First-principles data

Compound; Symmetry; Functional; Remark; Atomic volume [Å^3/atom]; measured
tetragonal V3Cr; No. 123; PBEsol; -; 12.4; -
hexagonal Li3PdGa2Al3; No. 189; BEEF-vdW; -; 15.7; -
tetragonal double perovskite Ba2YTaO6; -; r²SCAN; -; 15.1; -
TiCu2F8; P-3m1; r²SCAN; -; 11.9; -
tetragonal TiGaAl; No. 141; PET-OMat-S (machine-learned potential); -; 15.9; -
SrZnF4; I41/a; PBEsol; -; 14.3; volume = 14.42 Å³/atom (diffraction)
tetragonal MgCd5La8Ge2; No. 139; PET-OMAD-S (machine-learned potential); -; 27.9; -
tetragonal BaSr3Zn2; No. 99; r²SCAN; -; 38.9; -
rhombohedral TiVO3; No. 161; r²SCAN; not the ground state; 10.4; -
Ba3Ru2O8; R-3m; PBEsol; -; 16.1; -
Sc4Pd2NiZn; R-3m; PET-OMat-S (machine-learned potential); -; 17.8; -
orthorhombic V3Ru; No. 63; r2SCAN+SOC; -; 13.2; -
B2 CoAl; Pm-3m; LDA; -; 11.0; -
TiCu8; I4/mmm; PBEsol; -; 11.9; -
Zr2Ti2PdAu; I-4m2; PET-OMat-S (machine-learned potential); -; 18.9; -
hexagonal Mg3Pt2PdGa3; No. 189; PBEsol; -; 16.6; -